compound  symmetry  case  experiment  functional  result
Na3CoO3  P-1  -  -  PBE  magnetization M 0.00 Bohr magnetons per atom
RuSb2Te  P-1  -  -  r2SCAN+rVV10  formation energy -0.31 eV/atom
Tl2HgGeTe4  I-42m  -  -  r2SCAN with spin-orbit coupling  valence-band-edge valley splitting calculated with r²SCAN 0.000 meV
BaFe2O4  Cmc2_1  -  density 4.806 g/cm³ (orthorhombic, X-ray density, XRD Rietveld refinement)  r²SCAN  mass per unit volume 4.83 g cm⁻³; decomposition energy (negative if stable) -55 meV/atom; energy of cohesion 5.43 eV/atom
Ra2AcAgCu2O7  Pmmm  compare: unasked  -  RPBE  volume calculated with the RPBE functional 16.15 Å³ per atom; RPBE formation energy -1.474 eV/atom; largest magnetic moment on any atom in GGA-RPBE 0.00 μB
SrCa4O5  R-3m  -  -  r²SCAN  mean atomic volume 14.4 Å³ per atom
cubic perovskite SrFeO3  Pm-3m  -  saturation moment per atom 0.7 μB (in a saturating field, 4 K, pulsed-field magnetization along [111])  PBE  magnetization M 0.70 Bohr magnetons per atom
BaPb2Cl6  P-62m  -  -  r2SCAN+rVV10  mean atomic volume 26.5 Å³ per atom
CuScS2  Pnma  -  -  r²SCAN  mass per unit volume 3.94 g cm⁻³; decomposition energy (negative if stable) 12 meV/atom; energy of cohesion 4.94 eV/atom
ScHS2  Cmc2_1  -  -  vdW-DF3-opt2  magnetization M 0.00 Bohr magnetons per atom
IrSn4  I41/acd  -  -  r²SCAN  mass per unit volume 9.55 g cm⁻³; decomposition energy (negative if stable) 29 meV/atom; energy of cohesion 4.18 eV/atom; density of states at the Fermi level 0.33 per eV per atom
RbAlF4  P4/mbm  -  volume 13.75 Å³/atom (diffraction)  r2SCAN+rVV10  mean atomic volume 13.4 Å³ per atom
NpFeSi2  P2_1/m  -  -  r²SCAN  maximum magnetic moment on an individual atom 3.50 μB; magnetization 0.00 T; absolute spin polarisation at the Fermi level 0.0 %; E(lowest non-FM order) − E(FM) -15.7 meV per magnetic atom
VSe  P4/nmm  -  VSe (P63/mmc): volume 16.59 Å³/atom (diffraction)  r2SCAN+rVV10  mean atomic volume 21.1 Å³ per atom
BaCu2P4  Fddd  -  -  r2SCAN+rVV10  mass per unit volume 4.97 g cm⁻³; decomposition energy (negative if stable) -42 meV/atom; energy of cohesion 4.12 eV/atom; density of states at the Fermi level 0.11 per eV per atom
Y3Co4  Cmcm  -  -  PBE  maximum magnetic moment on an individual atom 1.49 μB; magnetization 0.00 T; absolute spin polarisation at the Fermi level 0.0 %; E(lowest non-FM order) − E(FM) -2 meV per magnetic atom
Li3Bi2O2F5  Cmc2_1  -  -  r²SCAN  mean atomic volume 12.5 Å³ per atom
argutite (GeO2)  -  -  shear modulus 150.8 GPa (rutile structure, 298 K, isotropic average), Young's modulus 378 GPa (tetragonal, isotropic average)  r2SCAN+rVV10  shear elastic modulus 150 GPa; elastic modulus 376 GPa
ThTaO3(BO3)  Cmcm  -  -  r²SCAN  calculated band gap 4.28 eV
Bi8Te5S7  Pm  -  -  PBE  calculated band gap 0.72 eV
CaRu3Si2  P6/mmm  -  -  r²SCAN  maximum magnetic moment on an individual atom 0.45 μB; magnetization 0.00 T; absolute spin polarisation at the Fermi level 0.0 %; E(lowest non-FM order) − E(FM) -2 meV per magnetic atom
NaClF2  R-3m  -  -  PBE  mean atomic volume 18.1 Å³ per atom
RbIrTcF6  F-43m  transition: Néel  -  r2SCAN fit to orders  θCW (fit to energies of magnetic configurations) -94 K; width of the magnon spectrum from mapping the energies of magnetic orders onto a spin model 11 meV
Al2SnTe4  C2/c  -  -  r²SCAN  mass per unit volume 4.89 g cm⁻³; decomposition energy (negative if stable) 34 meV/atom; energy of cohesion 3.23 eV/atom
BiIn2GaS6  P21/m  -  -  HSE06  calculated band gap 2.72 eV
BiSbTe3  R3m  -  -  r2SCAN+D4  mass per unit volume 6.91 g cm⁻³; decomposition energy (negative if stable) 2 meV/atom
NaCaCrF6  P6_322  -  -  PBEsol  mean atomic volume 13.5 Å³ per atom
Lu3HfN4  Pm-3m  -  -  r²SCAN  incompressibility 213 GPa
RhTaO4  I4_1md  -  -  HSE06  calculated lowest direct bandgap 2.76 eV
HfNi4B4  P4_2/nmc  -  -  PBE  magnetization M 0.00 Bohr magnetons per atom
iron pyrite (FeS2)  -  no spin  FeS2 (pyrite, Pa-3): shear modulus 132.5 GPa, Young's modulus 286.8 GPa (298 K, average value)  r²SCAN  shear elastic modulus 145 GPa; elastic modulus 332 GPa
Tl2(BF4)F  I-42m  -  -  r²SCAN  mass per unit volume 5.80 g cm⁻³; decomposition energy (negative if stable) 192 meV/atom; energy of cohesion 4.25 eV/atom